## VN in I4_1md, tetragonal
optB86b-vdW results
bulk modulus: 349 GPa
observed: VN (Fm-3m): bulk modulus 267.7 GPa (film, from elastic constants measured by line-focus acoustic microscopy)

## ZnO2 in P4_2/mnm, tetragonal
PBEsol results
bulk modulus: 119 GPa
observed: ZnO2 (Pa-3): bulk modulus 174 GPa (nanostructure, compression to 36 GPa at room temperature)

## NiFe4Ti5 in P4/mmm, tetragonal
SevenNet-0 (machine-learned potential) results
bulk modulus: 190 GPa

## AuSr2LiO4 in P4/mmm, tetragonal
SevenNet-l3i5 (machine-learned potential) results
bulk modulus: 78 GPa

## PbInScBr6 in P312, trigonal
r2SCAN results
bulk modulus: 16 GPa

## Ca5Pt2Sn in I4/mcm, on the lattice of Sr5Pt2Sn
SevenNet-l3i5 (machine-learned potential) results
bulk modulus: 15 GPa

## AgPd2IrO6 in R3, rhombohedral
SevenNet-0 (machine-learned potential) results
bulk modulus: 128 GPa

## KB6 in Pm-3m, cubic
PBEsol results
bulk modulus: 138 GPa

## RuCrP in Pnma, orthorhombic
SevenNet-l3i5 (machine-learned potential) results
bulk modulus: 158 GPa

## HgCdSTe in P3m1, trigonal
PET-MAD-S 1.6 (machine-learned potential) results
bulk modulus: 46 GPa

## Pd5SnP in P4/mmm
PBEsol results
bulk modulus: 184 GPa

## Zr6N6TeS2 in P-31m, trigonal
PBEsol results
bulk modulus: 160 GPa